Simulation summary

r²SCAN gives the (130) surface of Ba3Sb2O (space group Pbam) (remark: may be polar) a surface energy of 0.58 J/m².

r²SCAN gives HoMgNi2As2 (space group P-3m1) a volume of 16.0 Å³ per atom.

LAK predicts that Li4Sr3P4 (space group #71) has a magnetic moment of 0.00 μB per atom.

r²SCAN gives LuHf2N (space group Cmmm) a bulk modulus of 119 GPa.

HSE gives Cu2ZnSiTe2Se2 (space group #5) a bulk modulus in HSE06 of 58 GPa, a shear modulus in HSE06 of 28 GPa and a Young's modulus in HSE06 of 72.3 GPa.

HSE predicts that Al2SiTe (space group #164) has a calculated least direct gap of 0.68 eV.

r²SCAN predicts that CsLuCdTe3 (space group Cmcm) has a volume of 37.5 Å³ per atom. In the lab, it shows a volume of 36.40 Å³/atom (293 K, diffraction).

r2SCAN+rVV10 predicts that germanium ditelluride (space group #122) has a density of 5.36 g/cm³, an energy above competing phases of 25 meV/atom and a cohesive energy of 3.04 eV/atom.

diffusion Monte Carlo on cohesion (with LDA's fixed nodes) predicts that rocksalt calcium monotelluride has a cohesive energy by diffusion Monte Carlo of 4.07 eV per atom. As measured, it has a cohesive energy of 662 kJ/mol (heats of formation).

r²SCAN predicts that KSi2O4(OH) (space group C2/m) has a bulk modulus of 34 GPa.

derived from r2SCAN and from AFQMC on cohesion (with the RPA's size correction) gives magnesium monoxide a cohesive energy per volume by AFQMC of 0.558 eV/Å³.

r2SCAN with spin-orbit coupling, self-consistent gives D023 MnPd3 (space group I4/mmm) a self-consistent anisotropy constant K in r2SCAN of 0.38 MJ/m³ and a self-consistent anisotropy energy per magnetic atom in r2SCAN of 0.142 meV.

DFT (r2SCAN+U) gives Mg3NiO4 (space group #166) (start: r²SCAN+U) a band gap of the r2SCAN+U run from which G0W0 starts of 4.12 eV.

r²SCAN predicts that the (013) surface of LiPrSb (space group Pnma) (remark: perhaps lowered by a distortion) has a surface energy of 0.80 J/m².

r²SCAN gives LiCaH (space group #129) a magnetic moment of 0.00 μB per atom.

r2SCAN+rVV10 gives monoclinic gallium monotelluride (space group #12) a density of 5.38 g/cm³, an energy above competing phases of -87 meV/atom and a cohesive energy of 3.18 eV/atom. When it is measured, the density is 5.44 g/cm³ (monoclinic).

G0W0 from r2SCAN, before the exciton gives tetrasodium silicate (space group #2) a calculated band gap by G0W0, before the exciton of 6.79 eV.

r²SCAN predicts that CaAg9Al2 (space group #141) has a magnetic moment of 0.00 μB per atom.

r²SCAN gives elpasolite Cs2NaScF6 (space group #225) a bulk modulus of 41 GPa.

r²SCAN predicts that the (31-2) surface of Fe3Ir8 (space group C2/m) has a surface energy of 2.34 J/m².

r²SCAN predicts that the Rb2Mg3H8(3 1 -1) surface (space group #12) has a surface energy of 0.24 J/m².

HSE gives tetragonal BaO2 (space group I4/mmm) a calculated band gap of 3.84 eV.

derived from r2SCAN and from AFQMC on cohesion (with the RPA's size correction) gives lacroixite (NaAl(PO4)F) a cohesive energy per volume by AFQMC of 0.534 eV/Å³.

r2SCAN+rVV10 predicts that NaSi2N3 (space group Cmc21) has a calculated band gap of 4.92 eV.